Simulation summary

When CrKS2 (R-3m) is measured, the volume is 19.99 Å³/atom (diffraction). r2SCAN gives cubic CrKS₂ in Fd3̄m a volume of 20.1 A^3/atom.
r2SCAN+U+rVV10 predicts that FeCl3 in Im-3 has an energetic preference for ferromagnetism over the lowest-lying alternative ordering of -158 meV per magnetic atom.
Experimentally, MoMgO4 (C2/m) has a formation enthalpy of -329.9 kcal/mol, or -2.384 eV/atom (298 K). r2SCAN gives tetragonal MoMgO₄ in I4₁/amd a formation energy from the elements of -2.40 eV per atom.
r2SCAN gives orthorhombic Zn₂SrN₂ in Pnma a magnetic moment of 0.00 μ_B/atom.
r2SCAN+D4 gives orthorhombic As₂O₃ in Pna2₁ a magnetic moment of 0.00 μ_B/atom.
r2SCAN predicts that hexagonal Zn₃Rh₆Gd in P6/mmm has a formation energy from the elements of -0.26 eV per atom.
r2SCAN+rVV10 gives monoclinic VAgRb₂Cl₆ in C2/m (remark: the magnetic order is undecided) a largest site-resolved magnetic moment of 1.74 Bohr magnetons, a magnetic polarization J of 0.09 T and an energetic preference for ferromagnetism over the lowest-lying alternative ordering of 0.0 meV per magnetic atom.
r2SCAN gives orthorhombic Mo₃WB₂ in Fmm2 a G-modulus of 165.1 GPa and a Young modulus of 421 GPa.
r2SCAN predicts that tetragonal Tl₃ZrLu₄ in I4/mcm has a G-modulus of 36 GPa and a Young modulus of 93 GPa.
r2SCAN gives monoclinic PbScO₄B in P2₁/m a volumetric mass density of 6.02 g/cm^3 and an E_coh per atom of 6.17 eV per atom.
r2SCANh gives orthorhombic BeMgH₄ in Cmcm a volume of 8.8 A^3/atom.
r2SCAN+U predicts that rhombohedral V₂Ni₃O₈ in R3̄m has a formation energy from the elements of -1.88 eV per atom.
HSEsol gives tetragonal AlGaCdS₄ in I4̄ a volume of 21.9 A^3/atom.
r2SCAN gives tetragonal AuNa₃O₃ in P4₂/mnm a volume of 14.1 A^3/atom.
r2SCAN+U, by a search for non-collinear orders gives trigonal RhMnNa₃O₃F₂ in P3m1 a net magnetic moment (non-collinear calculation) of 0.00 μB per formula unit.
r2SCAN predicts that hexagonal GaI₃O₉ in P6₃ has a r2SCAN-calculated ε_inf of 3.84.